DFT results

magnesium sulphide (MgS) [F-43m, No. 216] by PET-OMat-S+D3(BJ) (machine-learned potential) -> Hill-averaged shear modulus GH 18.37 GPa, isotropic Young's modulus in the Voigt–Reuss–Hill (VRH) scheme 50.00 GPa, C11 73.03 GPa, C12 53.11 GPa, C44 27.66 GPa, isotropic Poisson ratio (VRH) 0.360
zinc(II) oxide (ZnO) [F-43m, No. 216] by DFT (LDA) -> volume per atom 11.4 Å³ per atom; vs experiment: ZnO (P63mc): volume = 11.90 Å³/atom (298 K, diffraction)
Sn3Ge3N8 [R3] by DFT-PBEsol (remark: doubtful) -> hole effective mass (harmonic mean over directions) 1.785 m0
In3Al2BN6 [P3m1] by DFT-r2SCAN -> cell parameter a 3.249 Å, c-axis length 16.09 Å, volumetric mass density 5.571 g/cm3, avg. NN distance rNN 1.888 Å